First-principles data

crystal & space group & system & functional & remark & computed E$_g$ [eV] & observed \\
\hline
wurtzite MgTe & P63mc & - & PBE+D3(BJ) & - & 2.52 & band gap 3.49 eV (β, wurtzite, direct) \\
B$_3$As$_2$Sb(100) & Imm2 & 6.9 Å film & HSE06@PBE & - & 1.17 & - \\
indium nitride (InN) & - & - & LAK & - & 0.29 & band gap 0.7 eV (wurtzite, 298 K, approximate) \\
InGaNAs(11-20) & R3m & 5.4 Å film & PBEsol & doubtful: the gap is so narrow that the bands may be crossed or inverted & 0.12 & - \\
silica (SiO$_2$) & - & film, in (100) orientation,, about 8 Å thick, with S for the outermost O & HSE06 & - & 5.84 & - \\
B2 potassium chloride & Pm-3m & - & PBE & - & 4.81 & KCl (Fm-3m): band gap 8.7 eV \\
beta-silicon nitride(0001) & - & 4.4 Å film & HSE06 & - & 2.53 & bulk Si3N4 (amorphous): band gap 5.0 eV (approximate value) \\
ordered In$_{0.5}$Al$_{0.5}$As$_{0.5}$Sb$_{0.5}$(11-20) & P3m1 & 13.0 Å film & HSE06 & - & 1.44 & - \\
PbGeSi & Cm & - & r²SCAN & - & 0.00 & - \\
intermetallic Co$_2$Al$_5$ & C2/m & - & WC & - & 0.00 & - \\
α-SnS & Pnma & - & HSE06 & - & 1.28 & band gap 1.1 eV (orthorhombic, approximate) \\
titanium carbide (TiC) & - & film, in (001) orientation,, about 11 Å thick, with Nb for the outermost Ti & PBE & - & 0.00 & - \\